Calculated properties

trigonal MgCd5S2Te4 (space group P3m1), 1.5 GPa / DFT (PBEsol) / average volume per atom 29.7 Å^3/atom
Ba2Zn4Al2SiGe (space group Amm2), -2.25% uniaxial strain along [001] / r2SCAN+SOC / average volume per atom 21.6 Å^3/atom
tetragonal Sr2CaBN3 (space group P4/mmm) / r2SCAN meta-GGA / average volume per atom 16.6 Å^3/atom
rhombohedral Rb3YI6 (space group R-3) / DFT (PBEsol) / average volume per atom 49.3 Å^3/atom
monoclinic HfTiS2Se2 (space group P2/m) / rVV10 / average volume per atom 22.8 Å^3/atom
orthorhombic CdZn7Se2Te6 (space group Pmm2), -1.6% (010) biaxial strain / MACE-MPA-0 (machine-learned potential) / average volume per atom 28.5 Å^3/atom
trigonal InSiTe3 (space group P-31m), +1.6% (0001) biaxial strain / rVV10 / average volume per atom 32.8 Å^3/atom
tetragonal ZrNb2W3 (space group P4/mmm) / SCAN+rVV10 / average volume per atom 17.1 Å^3/atom
monoclinic Bi2Se2ICl (space group Cm) / rVV10 / average volume per atom 33.4 Å^3/atom
1T-SiTe2 / HSE06 hybrid DFT / average volume per atom 29.6 Å^3/atom
orthorhombic Si2CSn (space group Fmm2) / optB88-vdW / average volume per atom 19.5 Å^3/atom
anti-CdI2-type Ta2C / PET-MAD-S 1.6 (machine-learned potential) / average volume per atom 13.8 Å^3/atom; vs observed: volume 13.77 Å³/atom (293 K, diffraction)
tetragonal CsCd2GaSe4 (space group I-42m) / PET-OMAD-S (machine-learned potential) / average volume per atom 28.9 Å^3/atom
rhombohedral Si3C (space group R3m) / Tersoff (force field) / average volume per atom 14.5 Å^3/atom
cubic CaPbF6 (space group Fm-3m), 8 GPa / r2SCAN meta-GGA / average volume per atom 18.0 Å^3/atom
beta-cristobalite-type GeO2 (space group I-42d), +2% (001) biaxial strain / WC / average volume per atom 16.4 Å^3/atom; vs observed: unstrained GeO2 (P42/mnm): volume 9.22 Å³/atom (diffraction)
trigonal InGa5P5Sb (space group P3m1), +1.2% (0001) biaxial strain / r2SCAN meta-GGA / average volume per atom 22.9 Å^3/atom
Ag4CuAu3P4 (space group I-42m) / MACE-MPA-0 (machine-learned potential) / average volume per atom 18.0 Å^3/atom
tetragonal Rb2ZnGeSe4 (space group I-42m) / optB86b-vdW / average volume per atom 27.8 Å^3/atom
MgHgTe2 (space group P3m1), at 2 GPa / SG4 / average volume per atom 32.4 Å^3/atom
trigonal Na3Cl2Br (space group P-3m1) / DFT (PBEsol) / average volume per atom 23.2 Å^3/atom
hexagonal NbIrIn (space group P-62m) / r2SCAN meta-GGA / average volume per atom 17.2 Å^3/atom
tetragonal MgAl2S4 (space group P-42m) / PBEsol+D3(BJ) / average volume per atom 20.8 Å^3/atom; vs observed: MgAl2S4 (Pnma): volume 19.10 Å³/atom (diffraction)
rhombohedral Na3HgF6 (space group R3), 12 GPa / optPBE-vdW / average volume per atom 12.1 Å^3/atom